Simulation summary

vdW-DF-C09 predicts that trigonal In2AuSb3 [P-3m1, No. 164] has a calculated E_gap of 0.00 eV.

DFT-PBE gives cubic TiSiO4 [F-43m, No. 216] a calculated E_gap of 4.02 eV.

DFT-PBE predicts that orthorhombic Ga2AlPAs2 [Imm2, No. 44] has an isotropic aggregate V_P of 5.452 km s⁻¹, a v_t (polycrystal) of 3.196 km s⁻¹ and a Θ_D (elastic) of 372.7 K.

PET-OMat-S (machine-learned potential) predicts that cubic TiWNi4 [F-43m, No. 216] has a bulk modulus of 207 GPa.

DFT (LDA) predicts that cubic Se [Pm-3m, No. 221] (remark: doubtful) has an electronic DOS in a window of about ±0.2 eV centered on the Fermi energy of 0.467 states/eV per atom and a ⟨v_F⟩ of 16.64 10⁵ m/s.

When Hf3Ge2 (P4/mbm) is measured, the band gap is 0 eV (metallic, no gap). TPSS predicts that Hf3Ge2 [P4/mbm] has a calculated E_gap of 0.00 eV.

r2SCAN+D3(BJ) gives tetragonal Rb3HI2 [P4/mmm, No. 123] (remark: doubtful) a m_e* of 0.76 m₀.

revPBE gives tetragonal ordered Ti0.5Zr0.5C [P4/mmm, No. 123] (on the lattice of TiTaC2) an electronic DOS in a window of about ±0.2 eV centered on the Fermi energy of 0.151 states/eV per atom, a ⟨v_F⟩ of 4.914 10⁵ m/s, a G_VRH of 202.1 GPa, an aggregate Young's modulus Y (VRH) of 499.1 GPa, a single-crystal elastic constant C11 of 570.6 GPa and a single-crystal elastic constant C12 of 228.5 GPa.

GFN1-xTB (tight binding) predicts that trigonal TiSi4C5 [P3m1, No. 156] has a mean atomic volume of 11.3 Å3/atom.

PET-OMAD-S (machine-learned potential) predicts that Sr2AgGaO4 [P4/mmm] (+1.5% shear strain between [110] and [001]) has a ΔE vs. the undeformed cell of 0.183 meV atom⁻¹ and a shearing stress (τ) of 0.263 GPa.

DFT-PBEsol gives cubic RuGe [Pm-3m, No. 221] a mean atomic volume of 13.5 Å3/atom.

MACE-MPA-0 (machine-learned potential) predicts that tetragonal Pb3SnTi2O9 [P4/mmm, No. 123] has a minimum optical phonon frequency ω_min at the Γ point (imaginary modes negative) of -180.5 cm⁻¹.

DFT-PBEsol gives Zr3VN4 [Pm-3m] (+1% biaxial strain in the (001) plane) an electronic DOS in a window of about ±0.4 eV centered on the Fermi energy of 0.305 states/eV per atom and a maximum local spin moment of 1.858 Bohr magnetons.

DFT-PBEsol predicts that rhombohedral Y2In2AlN5 [R-3m, No. 166] (+2% biaxial strain in the (0001) plane) has a hole eff. mass (directional harmonic avg.) of 0.646 m₀, a ΔE vs. the undeformed cell of 11.70 meV atom⁻¹ and an average in-plane stress (σ_xx + σ_yy)/2 (tensile > 0) of 7.415 GPa.

DFT (LDA) gives orthorhombic ordered Zr0.25Hf0.75Si [Pmmm, No. 47] a calculated E_gap of 0.00 eV.

DFT-PBEsol gives a sheet of Sn3PbS2Se2 (-1.5% biaxial strain in its plane) an average nearest-neighbor distance of 2.662 Å, a thickness between the outermost atoms of 2.924 Å, a shortest Pb–X distance (X in the first shell) of 2.685 Å and a longest Pb bond length in the first coordination shell of 2.991 Å.

PBE+D3(BJ) predicts that rhombohedral Bi2InSbTe6 [R3m, No. 160] has a cell length a of 4.327 Å, a cell parameter along the c axis of 59.23 Å, a ρ of 7.368 g cm⁻³ and an average nearest-neighbor distance of 3.041 Å.

DFT-PBE predicts that trigonal ordered Ge0.5Si0.5O2 [P-3m1, No. 164] has a hole eff. mass (directional harmonic avg.) of 1.967 m₀.

Experiment gives ZrO2 (cubic, Fm-3m) a bulk modulus of 239 GPa (film, nanostructure, nanocrystalline, 5-10 nm grains, stabilizer-free, derived from indentation, nanoindentation). DFT-PBEsol gives cubic ZrO2 a bulk modulus of 276 GPa.

PBE+D3(BJ) predicts that hexagonal InTe [P6_3/mmc, No. 194] (remark: without LO-TO splitting) has a maximum zone-center phonon frequency (no LO-TO splitting) of 202 cm⁻¹.

DFT-PBE predicts that orthorhombic TiNbSi4 [F222, No. 22] has a mean atomic volume of 14.5 Å3/atom.

In experiments on LiAsSe2 (Cc), the volume is 21.74 Å³/atom (100 K, diffraction). DFT-r2SCAN gives monoclinic LiAsSe2 [C2/m, No. 12] a mean atomic volume of 22.4 Å3/atom.

PET-OMAD-S (machine-learned potential) gives orthorhombic WSe3 [Imma, No. 74] a minimum optical phonon frequency ω_min at the Γ point (imaginary modes negative) of -41.06 cm⁻¹.

DFT-PBE gives rhombohedral ordered Sn0.2Si0.8C [R3m, No. 160] (-0.8% uniaxial strain along [0001]) a cell length a of 3.195 Å, a cell parameter along the c axis of 39.12 Å, a ρ of 4.192 g cm⁻³, an average nearest-neighbor distance of 1.903 Å, a shortest Si–X distance (X in the first shell) of 1.849 Å and a longest Si bond length in the first coordination shell of 1.943 Å.

DFT-PBEsol gives Ga6As3PSb2 [P1] (+3% biaxial strain in the (001) plane) a mean atomic volume of 25.1 Å3/atom.

RPBE gives orthorhombic Ti3VSi8 [Amm2, No. 38] an electronic DOS in a window of about ±0.4 eV centered on the Fermi energy of 0.381 states/eV per atom.

DFT-PBEsol gives a freestanding sheet of HfW2S3Se3 (remark: doubtful) an electron affinity χ of 5.35 eV.

DFT-PBEsol predicts that monoclinic Zn4S3O [Cm, No. 8] has a m_e* of 0.16 m₀.

DFT-PBEsol gives tetragonal RbFeF4 [P4/mmm, No. 123] an enthalpy of formation of -2.41 eV atom⁻¹.

DFT-r2SCAN gives rhombohedral CrFe3O6 [R3, No. 146] (remark: doubtful: it includes the strain energy of another functional's geometry) an enthalpy of formation of -1.85 eV atom⁻¹.

rev-vdW-DF2 gives trigonal ordered MoSSe0.5Te0.5 [P3m1, No. 156] (-1% biaxial strain in the (0001) plane) an out-of-plane strain normal to (0001) of 0.448 %.

PBE+D3 predicts that GaAlNP [P3m1] (at 1.5 GPa) has a mean atomic volume of 15.6 Å3/atom.